Crystal; Symmetry; Case; Theory; Remark; Result; experiment
InGaO3; P63/mmc; -; GW (G0W0@PBE); -; calculated band gap 2.50 eV; InGaO3 (β-Ga2O3 type, C2/m): band gap = 3.3 eV (approximate)
WVCN; P2/m; -; PET-OMat-S (machine-learned potential); -; bulk modulus 338 GPa; -
cubic perovskite CaSnO3; Pm-3m; -; DFT-PBE; -; volume 13.4 Å³/atom; volume = 12.28 Å³/atom (diffraction)
LuTaO4; P21/c; -; SevenNet-0 (machine-learned potential); without LO-TO splitting; highest zone-center phonon frequency 828 cm-1; -
Bi2Sb2SeTe5; -; sheet, +1.5% uniaxial strain along a shortest lattice vector; DFT-PBEsol; -; "energy relative to the unstrained cell 1.138 meV/atom; uniaxial stress, positive in tension 0.851 N/m"; -
Zr3Al; Pm-3n; -; DFT-PBEsol; -; volume 20.6 Å³/atom; Zr3Al (Pm-3m): volume = 21.18 Å³/atom (diffraction)
MgZn4S5; R3m; +3% biaxial strain in the (0001) plane, other dimensions held; DFT-PBE; -; "hole mass (harmonic mean over directions) 0.471 m_e; energy relative to the unstrained cell 17.09 meV/atom; mean in-plane stress, positive in tension 4.117 GPa"; -
ordered In0.25Ga0.25Al0.5P0.25As0.75; Amm2; -; PW91; doubtful: it includes the strain energy of another functional's geometry; formation energy -0.40 eV/atom; -
BTaC2; R3m; -; HSEsol+SOC; -; calculated smallest direct gap 0.758 eV; -
HfWTi2O8; Cm; under uniaxial strain of +1.5% in the [010] direction; MACE-MPA-0 (machine-learned potential); -; volume 13.6 Å³/atom; -
ordered Ge0.5Si0.5O2; P-421m; (001) biaxial strain, ε = +1.2%; PET-OMat-S (machine-learned potential); -; volume 9.0 Å³/atom; -
ordered BaZr0.5Ti0.5O3; Fm-3m; -; DFT-r2SCAN; -; calculated smallest direct gap 2.937 eV; -
NaCo4BiO7; Cmc21; -; PBE+U; -; net magnetic moment 0.01 μB/atom; -
ordered Ga0.5Al0.5As; P3m1; (0001) biaxial strain, ε = -2.4%; DFT-PBEsol; -; "energy relative to the unstrained cell 14.17 meV/atom; mean in-plane stress, positive in tension -4.230 GPa"; -
CdZn4S5; I-4m2; +2% biaxial strain in the (110) plane; DFT-PBE; -; mean electron effective mass 0.16 m_e; -
10H-zinc sulfide; -; (0001) biaxial strain, ε = +0.5%; PET-MAD-S 1.6+D3(BJ) (machine-learned potential); -; "energy relative to the unstrained cell 0.471 meV/atom; mean in-plane stress, positive in tension 0.778 GPa"; -
2H-gallium antimonide; -; -; DFT-PBE; -; "density 5.296 g/cm³; mean distance to the nearest neighbour 2.688 Å; lattice constant a 4.381 Å; lattice constant c 7.224 Å; mean distance from the Sb site to its 4 nearest neighbours 2.691 Å"; GaSb (sphalerite, F-43m): density = 5.619 g/cm³
Ge3NbO8; P-4m2; lattice parameters set to Hf3NbO8 values; DFT-PBE; -; density of states within about 0.4 eV of the Fermi level 0.150 states/eV per atom; -
ReNiSb; F-43m; -; DFT-PBEsol; -; "lattice constant a 5.823 Å; density 12.34 g/cm³; mean distance to the nearest neighbour 2.521 Å"; -
Ca2SnTiO6; P4/mmm; -; rigid-ion Morse (force field); -; bulk modulus 167 GPa; -
PbSn3O8; Cmmm; -; LAK; -; calculated smallest direct gap 0.725 eV; -
Pb3GeO4; Cm; under an applied pressure of 3 GPa; rev-vdW-DF2; -; mean electron effective mass 0.29 m_e; -
Fe3Pd; R-3m; lattice parameters set to Fe3Co values; WC; -; "density of states within about 0.2 eV of the Fermi level 1.217 states/eV per atom; mean Fermi velocity 3.301 10⁵ m/s; spin polarisation near the Fermi level -11.38 %; largest spin moment on one atom 2.242 μB"; -
CaAl2Si2; P-3m1; -; PET-OMat-S (machine-learned potential); -; volume 21.2 Å³/atom; volume = 21.11 Å³/atom (diffraction)